Calculated properties

According to PET-OMat-S (machine-learned potential), Cs2ZnS2 (Ibam) has a lowest zone-center optical phonon frequency (negative if imaginary) of 36.93 cm^-1. At the bond-order (force field) level, ordered Cd0.5Zn0.5Te (R3m) (-1.2% (0001) biaxial strain) shows an energy difference ΔE with respect to the unstrained lattice of 1.617 meV atom⁻¹ and a ⟨σ∥⟩ (tension positive) of -0.792 GPa. According to PET-OMAD-S (machine-learned potential), SnMoS2Se2 (P3m1) (remark: doubtful: it includes the strain energy of another functional's geometry) has a formation energy of -0.4 eV atom⁻¹. According to MACE-MPA-0 (machine-learned potential), cubic potassium tantalate (+1.6% (001) biaxial strain) has a mean atomic volume of 13 A^3/atom. As measured, unstrained KTaO3 (Pm-3m) has a volume of 12.69 Å³/atom (298 K, diffraction). According to DFT-PBE, Li2MgSnGe2 (R3m) (+0.8% (0001) biaxial strain) has a lattice strain perpendicular to the (0001) planes of -0.362 %. According to PBE+D3(BJ), ordered SnS1.5Se0.5 (P3m1) (-3.6% (0001) biaxial strain) (remark: doubtful: the gap is so narrow that the bands may be inverted) has a hole eff. mass (directional harmonic avg.) of 0.438 m0. According to SevenNet-0 (machine-learned potential), Y4Bi2NbSbO14 (C2/m) has a mean atomic volume of 14 A^3/atom. According to WC, rocksalt hafnium nitride (Fm-3m) has a D(E) averaged from about 0.2 eV below to about 0.2 eV above EF of 0.300 states/eV per atom. At the optB88-vdW level, WTiS2Se2 (P-6m2) shows a mean atomic volume of 21 A^3/atom. According to PBE0@PBE, BiGaS3 (P21/m) has a theoretical minimum direct band gap of 3.063 eV. At the MACE-MPA-0+D3(BJ) (machine-learned potential) level, Ba2TiSiO6 (Fm-3m) shows a mean atomic volume of 12 A^3/atom. At the DFT-HSE06 level, GeSi2 (I-4m2) (-1% (001) biaxial strain) shows a theoretical minimum direct band gap of 1.254 eV. At the PET-OMAD-S (machine-learned potential) level, Cd3SeTe2 (P3m1) shows a formation energy of -0.4 eV atom⁻¹. According to PET-MAD-S 1.6+D3(BJ) (machine-learned potential), antimony telluride (R-3m) (+1.5% (0001) biaxial strain) has a mean atomic volume of 33 A^3/atom. Experiment gives unstrained Sb2Te3 (R-3m) a volume of 31.97 Å³/atom (302 K, diffraction). At the PW91 level, LuScTa2O8 (Cm) (-3% uniaxial strain along [100]) shows a conduction-band effective mass of 0.92 m0. According to PBE0@PBE, YGaP2 (P3m1) (on the lattice of InGaP2) has a theoretical minimum direct band gap of 2.737 eV. According to DFT-r2SCAN, gallium nitride (P6_3/mmc) (remark: doubtful: it includes the strain energy of another functional's geometry) has a relative energy vs. the wurtzite polymorph of 613.2 meV atom⁻¹. At the DFT-r2SCAN level, ε-iron monosilicide (+2% (111) biaxial strain) shows a lattice parameter a of 4.449 Å, a crystal density of 6.333 g cm⁻³, an average nearest-neighbor distance of 2.275 Å, a minimum first-shell coordination distance d_min of Fe of 2.243 Å, a d_max from Fe to its first coordination shell of 2.755 Å and a lattice strain perpendicular to the (111) planes of -0.982 %. Measurements on unstrained FeSi (B20, P213) find a = 4.517 Å. Measurements on unstrained FeSi (P213) find a density of 6.16 g/cm³ (X-ray). At the GFN1-xTB (tight binding) level, ordered InP0.5As0.5 (F-43m) shows a bulk modulus B of 60 GPa. At the DFT-PBE level, MgCdZnO3 (P3m1) (+1.5% uniaxial strain along [1-100]) shows a lowest zone-center optical phonon frequency (negative if imaginary) of 89.52 cm^-1. At the DFT-r2SCAN level, Mg4Zn3O7 (R-3m) (uniaxially strained by -1.5% along [1-100]) shows a conduction-band effective mass of 0.39 m0. At the AM05 level, Ba2InNbO6 (Amm2) shows a hole eff. mass (directional harmonic avg.) of 0.695 m0. According to DFT (LDA), Pb3HfNb2O9 (Cmmm) (+1% (001) biaxial strain) has a D(E) averaged from about 0.4 eV below to about 0.4 eV above EF of 0.307 states/eV per atom, an energy difference ΔE with respect to the unstrained lattice of 3.236 meV atom⁻¹ and a ⟨σ∥⟩ (tension positive) of 4.013 GPa. At the DFT-PBEsol level, Ti3Co3Ge2Si (P-6) (-1% (0001) biaxial strain) shows a D(E) averaged from about 0.2 eV below to about 0.2 eV above EF of 0.726 states/eV per atom, an energy difference ΔE with respect to the unstrained lattice of 2.256 meV atom⁻¹ and a ⟨σ∥⟩ (tension positive) of -2.932 GPa. According to DFT (LDA), PbMnI4 (R-3m) has a maximum spin magnetic moment on a single atom of 4.739 μB. According to DFT-r2SCAN, Ge3Hf3N8 (P-6) (-2% biaxial strain in the (0001) plane) has a conduction-band effective mass of 0.32 m0. At the HSE06@PBE level, Cd2ZnSe3 (P3m1) (+0.75% (11-20) biaxial strain) shows a theoretical energy gap of 1.4 eV. In the lab, unstrained Cd2ZnSe3 (alloy, P63mc) shows a band gap of 1.99 eV (295 K, photoluminescence). According to PBE+U, K2BaV4O12 (I-4) has a mean atomic volume of 19 A^3/atom. According to WC, CdSnHg2Se4 (Pmmm) (on the lattice of CdSnHg2S4) has a D(E) averaged from about 0.2 eV below to about 0.2 eV above EF of 0.181 states/eV per atom. At the DFT-PBE level, ferroelectric lithium niobate (R3c) shows a lattice parameter a of 5.190 Å, a unit cell dimension c of 14.02 Å, a crystal density of 4.506 g cm⁻³ and an average nearest-neighbor distance of 1.924 Å. In experiments on it, a = 5.138, c = 13.848 Å (rhombohedral perovskite) and the density is 4.64 g/cm³ (298 K). According to DFT-PBEsol, LaNbO4 (P-4m2) (at 4 GPa) has a mean atomic volume of 12 A^3/atom. As measured, LaNbO4 (C2/c) at ambient pressure has a volume of 13.95 Å³/atom (diffraction). According to DFT-PBEsol, orthorhombic barium metaplumbate (initial symmetry C2/m) has a formation energy of -1.8 eV atom⁻¹.